Computed values

PET-OMat-S (machine-learned potential) gives CaEu2Al6Ge6 (space group P-31m) a frequency of the lowest Γ-point optical mode (negative values denote imaginary frequencies) of 62.80 1/cm. DFT (LDA) gives TiSiO4 (titanium orthosilicate) (space group Pmmm) (biaxial ε_∥ = -2%, (001) plane) a calculated bandgap of 1.2 eV. As measured, unstrained C18H18Cl2N2O2 (P-1) has a volume of 10.47 Å³/atom (295 K, diffraction). rVV10 predicts that C18H18Cl2N2O2 (space group P-1) (biaxial ε_∥ = -3%, (010) plane) has an atomic volume of 10 Å^3/atom. DFT-r2SCAN gives Bi3GaS3Te3 (space group Pm) (+2.4% biaxial strain in the (001) plane) a calculated bandgap of 0.7 eV. WC gives ScHf4Fe5 (space group P4/mmm) (on the lattice of ScTa4Fe5) a density of states N(E) averaged over approximately E_F ± 0.2 eV of 0.330 states/eV per atom. DFT (LDA) gives MgCd3S2Se2 (space group Fmm2) a calculated bandgap of 1.0 eV. PBEsol+DMFT predicts that CuCo2Sn2 (space group Pmma) (biaxial ε_∥ = -0.8%, (100) plane) has a largest screened d-shell local moment in the paramagnetic phase of 0.260 Bohr magnetons, a largest instantaneous d-shell magnetic moment of 1.371 Bohr magnetons and a quasi-particle mass in units of the bare band mass of 1.451. PET-OMat-S (machine-learned potential) gives Pd2Cu13 (space group P-1) (remark: without LO-TO splitting) a top zone-centre optical mode of 233 1/cm. DFT-PBEsol gives WMoIrCu (space group Pmm2) (at 10 GPa) an atomic volume of 14 Å^3/atom. DFT-r2SCAN predicts that Ba2InSbP (space group P2_1/m) (at 0.5 GPa) has a lattice parameter a of 8.178 Å, a b of 4.591 Å, a c lattice constant of 10.17 Å, a calculated density of 5.033 g/cc and a mean nearest-neighbour distance of 2.854 Å. DFT-r2SCAN predicts that CaBi2TiO6 (space group P-6m2) (remark: doubtful) has a hole effective mass (harmonic mean over directions) of 4.540 m0. BEEF-vdW predicts that RuNiCu3Al5 (space group P4mm) has an atomic volume of 13 Å^3/atom. DFT-r2SCAN gives Ta3Cr5 (space group P4/mmm) a calculated density of 12.06 g/cc, a mean nearest-neighbour distance of 2.568 Å, a lattice parameter a of 3.008 Å, a c lattice constant of 12.22 Å and a mean distance between the tantalum site and the 8 closest atoms of 2.663 Å. rev-vdW-DF2 gives TaZrSe2 (space group P6_3/mmc) a density of states N(E) averaged over approximately E_F ± 0.2 eV of 0.992 states/eV per atom. DFT (LDA) gives orthorhombic silicon diselenide (biaxial ε_∥ = +1.5%, (001) plane) (remark: doubtful: it relaxed to a cell whose proportions differ from the given one's by over 8%) an energy difference ΔE with respect to the unstrained lattice of 0.408 meV/atom and a mean in-plane stress σ_∥ (positive = tensile) of 0.398 GPa. In experiments on AlFe0.5Ni0.5 (alloy, Pm-3m), the formation enthalpy is -89 kJ/mol (high-temperature direct synthesis calorimetry). RPA@PBEsol predicts that FeNiAl2 (space group P4/mmm) (remark: doubtful: it includes the strain energy of another functional's geometry) has a heat of formation of -0.4 eV/atom.